Crystal & Symmetry & Case & Theory & Volume [Å³/atom] & experiment \\
\hline
Cr2AsBr2I & Pmm2 & - & rev-vdW-DF2 & 25.0 & - \\
MgSnO$_3$ (magnesium metastannate) & R3c & uniaxially strained by -3% along [0001] & PBEsol & 11.0 & - \\
Cd$_3$SnSe$_2$Te$_2$ & Pmmm & - & PBEsol & 25.6 & - \\
HfAuSiP & P4/nmm & - & PET-OMAD-S (machine-learned potential) & 16.4 & - \\
ordered WSe$_{0.5}$Te$_{1.5}$ & P3m1 & - & PBE+D3(BJ) & 23.1 & - \\
LiAg$_2$H$_6$ & P321 & under biaxial strain of +3% in the (10$\bar{1}$0) plane & LDA & 8.9 & - \\
NdCr4B & P6/mmm & - & PBE & 14.0 & - \\
InSb (indium antimonide) & - & - & PET-OMat-S+D3(BJ) (machine-learned potential) & 35.2 & volume 34.12 Å³/atom (diffraction) \\
ordered Sn$_{0.25}$Ge$_{0.75}$ & P$\bar{3}$m1 & under biaxial strain of -0.8% in the (0001) plane & GFN1-xTB (tight binding) & 26.0 & - \\
ordered RuGe$_{0.25}$Si$_{0.75}$ & R3 & - & PBE & 13.7 & - \\
rhombohedral BiAlO3 & R3c & +1.2% uniaxial strain along [0001] & PET-MAD-S 1.6 (machine-learned potential) & 11.2 & - \\
orthorhombic perovskite magnesium metagermanate & - & uniaxially strained by +3% along [001] & PBEsol & 9.4 & unstrained MgGeO3 (C2/c): volume 10.88 Å³/atom (293 K, diffraction) \\
K2Zn6O7 & P42/mnm & +1.5% biaxial strain in the (100) plane & r2SCAN & 13.3 & unstrained K2Zn6O7 (P42nm): volume 13.20 Å³/atom (diffraction) \\
AgScSTe & P1 & - & PBE & 28.9 & - \\
HfSi$_3$O$_8$ & Cmmm & - & PET-MAD-S 1.6+D3(BJ) (machine-learned potential) & 8.9 & - \\
Cu3Au-type Pt$_3$Sn & - & at 2 GPa & r2SCAN & 16.2 & Pt3Sn (Pm-3m) at ambient pressure: volume 16.00 Å³/atom (diffraction) \\
CoNiGeSi & Pm & uniaxially strained by +2% along [001] & PBE & 12.9 & - \\
AgSbSe$_2$ (silver antimony selenide) & P4/mmm & - & PET-OMat-S (machine-learned potential) & 24.1 & - \\
ordered MoS$_{1.25}$Se$_{0.25}$Te$_{0.5}$ & Cm & under biaxial strain of -1.5% in the (100) plane & rev-vdW-DF2 & 19.8 & - \\
rhombohedral indium monoselenide & - & uniaxially strained by +1.6% along [11$\bar{2}$0] & PET-OMat-S+D3(BJ) (machine-learned potential) & 29.5 & - \\
hexagonal cadmium telluride & - & - & PBE & 35.8 & CdTe (F-43m): volume 34.01 Å³/atom (diffraction) \\
Y$_2$Si$_2$O$_5$Se$_2$ & I4/mmm & at 4 GPa & PET-OMat-S+D3(BJ) (machine-learned potential) & 13.4 & - \\
half-Heusler YNiBi & F-43m & -3% biaxial strain in the (001) plane & PBE & 21.7 & - \\
HfNbV2O8 & C2/m & spins ferromagnetic & PBE & 11.3 & - \\
InAl$_2$Sb$_3$ & P1 & uniaxially strained by +3% along [001] & r2SCAN & 31.7 & - \\
PbCdSeTe & R3m & uniaxially strained by -1.6% along [0001] & AM05 & 27.7 & - \\
RuCoNiGe$_6$ & C2/m & - & MACE-MPA-0 (machine-learned potential) & 16.1 & - \\
half-Heusler yttrium platinum bismuthide & - & under biaxial strain of -4.5% in the (111) plane & LDA & 22.9 & - \\
ordered ScGa$_{0.5}$Al$_{0.5}$O$_3$ & P$\bar{6}$m2 & - & PBE & 11.0 & - \\
Ba2ZnBi2 & Ibam & +1.5% biaxial strain in the (010) plane & PBEsol+D3(BJ) & 35.5 & unstrained Ba2ZnBi2 (Ibam): volume 36.96 Å³/atom (200 K, diffraction) \\
Zr$_4$Al$_3$C$_6$ & P6$_3$/mmc & at 10 GPa & SevenNet-l3i5 (machine-learned potential) & 11.9 & - \\
WMoSiN & Pmm2 & - & PBE & 13.0 & - \\